* Zr3SnGeC3 (space group R3m): PET-MAD-S 1.6 (machine-learned potential) formation energy 0.07 eV/atom
* Co₃Ge₂S₂ (space group R3̄m): PET-OMat-S (machine-learned potential) formation energy -0.29 eV/atom
* Ga₄AlP₂As₃ (space group R3m): PET-OMat-S+D3(BJ) (machine-learned potential) formation energy -0.35 eV/atom
* RhCo₂ (space group Immm): DFT (LDA) (remark: doubtful: it includes the strain energy of another functional's geometry) formation energy 0.12 eV/atom
* SrCaPt₃O₈ (space group R3m): SevenNet-0 (machine-learned potential) formation energy -1.35 eV/atom
* HfRhGe (space group P6̄2m): DFT (PBE) formation energy -0.86 eV/atom
* La₂Zr₂O₇ pyrochlore: DFT (PBEsol) (remark: doubtful: it includes the strain energy of another functional's geometry) formation energy -3.61 eV/atom; vs measured: formation enthalpy -4102 kJ/mol, or -3.865 eV/atom (powder, 298 K, high-temperature oxide melt drop solution calorimetry)
* diaspore (HAlO₂) (space group Pnma): PBE+D3 (remark: doubtful: it includes the strain energy of another functional's geometry) formation energy -2.33 eV/atom; vs measured: formation enthalpy -2000 kJ/mol for Al2O3(H2O) (diaspore, 298 K)